Calculated properties

Crystal	Symmetry	System	Theory	Remark	Volume per atom [Å^3/atom]	expt.
CuFeSe2	P-42m	-	PET-OMat-S (machine-learned potential)	not the ground state	21.4	CuFeSe2 (P-42c): volume 21.12 Å³/atom (diffraction)
Ti2N2O	Cmc21	-	SevenNet-0 (machine-learned potential)	-	16.5	-
SrRuO3 (strontium ruthenium oxide)	Imma	+1.5% isotropic strain within the (001) plane	CHGNet 0.3.0 (machine-learned potential)	-	12.7	unstrained SrRuO3 (Pnma): volume 12.08 Å³/atom (diffraction)
intermetallic TiCu	Amm2	uniaxial [100] strain of -2%	PBE	-	14.5	unstrained TiCu (P4/mmm): volume 14.08 Å³/atom (diffraction)